With r2SCAN-L, we obtain for Ru₃CoAl₄ [Cmmm] a cell volume per atom of 13 A^3/atom. Calculations on C₁₀H₁₅N₃O₈ [P1] (under 4 GPa) with rVV10 yield a cell volume per atom of 7 A^3/atom. When C10H15N3O8 (P1) at ambient pressure is measured, the volume is 8.78 Å³/atom (291 K, diffraction). Calculations on CaSnTi₂O₆ [P4mm] with optB88-vdW yield a cell volume per atom of 13 A^3/atom. With DFT (r2SCAN), we obtain for PdCu4 [P42/m] (+1.2% biaxial strain in the (001) plane) a cell volume per atom of 12 A^3/atom. Experimentally, unstrained PdCu4 (P42/m) has a volume of 12.44 Å³/atom (diffraction). With MACE-MPA-0 (machine-learned potential), we obtain for CaTiN₂O₈ [C2/m] a cell volume per atom of 11 A^3/atom. Calculations on PtSbS [P213] (at 2 GPa) with MACE-MPA-0 (machine-learned potential) yield a cell volume per atom of 20 A^3/atom. Calculations on NbVNi₈ [Pmmm] with SG4 yield a cell volume per atom of 11 A^3/atom. Calculations on In2Ga3P5 [Cm] (+1.2% uniaxial strain along [010]) with DFT (r2SCAN) yield a cell volume per atom of 22 A^3/atom. With hybrid DFT (HSE06), we obtain for Hf3NbCN3 [Amm2] a cell volume per atom of 12 A^3/atom. Calculations on Cd4Sb2S [I4/mmm] with DFT (r2SCAN) yield a cell volume per atom of 28 A^3/atom. With DFT-PBEsol, we obtain for N-niobium(V) oxide [C2/m] a cell volume per atom of 14 A^3/atom. In experiments on Nb2O5 (C2/c), the volume is 11.91 Å³/atom (diffraction). With DFT (r2SCAN), we obtain for In₄AsSb₃ [I-42m] a cell volume per atom of 33 A^3/atom.